According to DFT-r2SCAN, Au2CoO6Sr2 (I4/mmm) has a largest single-site spin moment (m_max) of 2.350 μB.
According to DFT-PBEsol, FH4N (P63mc) (remark: doubtful) has an orientationally averaged effective hole mass (harmonic average) of 6.141 m0.
At the DFT-PBEsol level, Hf3O8Zr (Pmm2) ((010) plane strained biaxially by -1.5%) shows an average in-plane stress (tensile positive) of -4.890 GPa.
At the DFT-PBEsol level, LiSeTeY (P3m1) shows a shear modulus (VRH average) of 24.35 GPa, an E_VRH of 60.65 GPa, an elastic stiffness coefficient c11 of 85.40 GPa, an elastic stiffness coefficient c12 of 27.05 GPa and an elastic stiffness coefficient c13 of 15.48 GPa.
Measurements on NTa (P-6m2) find a bulk modulus of 351 GPa (powder, in situ high-pressure X-ray diffraction). At the DFT-PBEsol level, theta-NTa shows a bulk modulus B of 366 GPa.
According to PBE+D3(BJ), Mo3S8W (Imm2) ((010) plane strained biaxially by +1%) has a longest center-to-vertex distance in the Mo coordination polyhedron of 2.414 Å and an out-of-plane strain ε⊥ for the (010) orientation of -0.325 %.
As measured, unstrained AlCuGd (Fe2P type, P-62m) has a saturation moment per atom of 2.33 μB (printed per rare-earth atom). According to DFT-PBE, AlCuGd (P63mc) (keeping the GdCuSn lattice) has a magnetic moment per atom of 2.45 μB per atom.
According to DFT-PBEsol, HfSe6Zr2 (P-3m1) (remark: doubtful) has an electronic DOS in a window of about ±0.2 eV centered on the Fermi energy of 0.302 states/eV per atom.
According to DFT-r2SCAN, BiBrHg2 (R-3m) (pressure: 2 GPa) has an electronic DOS in a window of about ±0.2 eV centered on the Fermi energy of 0.411 states/eV per atom and an average vF of 6.548 10⁵ m/s.
When NbP (I41md) is measured, the band gap is 0 eV (a metal, no gap). At the HSEsol level, NbP (I41md) (remark: doubtful: the step to a band edge, which was taken from another method's bands, may not hold here) shows a calculated E_gap of 0.00 eV.
At the DFT-PBE level, Ge2Zr (Fddd) (remark: doubtful: it includes the strain energy of another functional's geometry) shows an E_f of -0.52 eV per atom.
At the HSE06@PBE level, CaSeO4 (P6222) (on the lattice of CaSO4) shows a calculated minimum direct band gap of 6.181 eV.